Crystal & Space group & System & experimental value & Functional & Remark & Result \\
\hline
K$_3$Ta$_2$AsS$_{11}$ & Cc & - & volume = 24.22 Å³/atom (100 K, diffraction) & r2SCAN+rVV10 & - & cell volume per atom 24 Å3/atom \\
Tl2Hg3S4 & C2/c & on the r2SCAN+rVV10 structure & optical gap = 2.05 eV (at an unstated temperature) & G0W0 and the Wannier-Mott model, for the lowest exciton, which may be dark or indirect & estimated for the indirect exciton, with the direct one at 2.49 eV, and with the binding by the Wannier–Mott model & calculated optical gap 2.41 eV \\
Ce15B8N25 & R-3c & - & - & r2SCANh & - & magnetization M 0.2 μB per atom \\
CdCl2-type NiI2 & R-3m & on the r2SCAN+rVV10 structure & - & hybrid DFT (HSE06) & on the structure from r²SCAN+rVV10 & ε$_∞$ 5.64 \\
Pb$_3$BiV$_3$O$_{12}$ & Cc & - & - & RPBE & - & E$_f$ -1.9 eV/atom \\
NaInSe$_2$ & R-3m & - & volume = 23.79 Å³/atom (diffraction) & HSE06+D3 & - & cell volume per atom 23 Å3/atom \\
Re$_2$P & Pnma & - & volume = 13.62 Å³/atom (diffraction) & DFT-PBEsol & - & cell volume per atom 13 Å3/atom \\
C40 niobium disilicide & - & - & - & r2SCAN-L & - & magnetization M 0.0 μB per atom \\
bismuth selenoiodide & Pnma & lattice parameters and atomic positions from r2SCAN+rVV10 & band gap = 1.31 eV (single crystal, optical measurement) & QSGW with the vertex & - & calculated VBM–CBM gap 2.4 eV \\
Rb$_2$In$_2$(Te$_4$O$_{10}$)(TeO$_3$)$_2$ & P-1 & - & - & r2SCAN0 & - & lattice parameter a 5.778 angstrom; b-axis lattice constant 7.627 angstrom; lattice parameter c 11.165 angstrom; lattice angle α 79.13 °; β angle 89.45 °; lattice angle γ 71.68 ° \\
BaMn$_2$P$_2$ & I4/mmm & - & - & SCAN & - & compression modulus 56 GPa \\
CuFeS2 & I-42d & - & a = 5.25 Å (chalcopyrite, 298 K) & vdW-DF-cx & - & lattice parameter a 5.196 angstrom; lattice parameter c 10.227 angstrom \\
zircon-type neodymium vanadate & - & - & band gap = 3.72 eV (zircon, single crystal, optical absorption) & BEEF-vdW & 4f levels left out & calculated VBM–CBM gap 3.0 eV \\
barium magnesium tantalate & P-3m1 & - & - & B3LYP & - & calculated E$_g$ (direct) 5.41 eV \\
barium magnesium fluoride & Cmc2$_1$ & - & bulk modulus = 60.65 GPa (orthorhombic, 293 K, adiabatic, Hill average of single-crystal constants, ultrasonic pulse) & PBE0 & - & compression modulus 61 GPa \\
TaFe$_2$ & P6$_3$/mmc & - & formation enthalpy = -57.8 kJ/mol & DFT (LDA) & - & E$_f$ -0.2 eV/atom \\